DFT results

According to HSE06+D3, C6Cl4O2 (space group P21/c) (+0.75% biaxial strain in the (001) plane) has a unit-cell edge length a of 8.761 Å, a b-axis lattice constant of 5.882 Å, a c of 8.680 Å, a D$_{calc}$ of 1.901 g/cm3, an average nearest-neighbor distance of 1.413 Å and a minimum first-shell coordination distance d$_{min}$ of O of 1.212 Å. As measured, C6Cl4O2 (P21/c) has a = 8.575, b = 5.69, c = 8.7 Å (single crystal, 100 K, single-crystal X-ray diffraction, on the paper's own axes).
According to DFT-r2SCAN, Nb5Cr (space group Cmmm) (-1% biaxial strain in the (001) plane) has a unit-cell edge length a of 4.658 Å, a b-axis lattice constant of 13.19 Å, a c of 3.271 Å, a D$_{calc}$ of 8.535 g/cm3, an average nearest-neighbor distance of 2.680 Å and a minimum first-shell coordination distance d$_{min}$ of Nb of 2.630 Å.